Crystal  Symmetry  Theory  Calculated band gap [eV]  experimental value
Mn2CoGa  F-43m  LAK  0.00  band gap = 0 eV (metallic, no gap)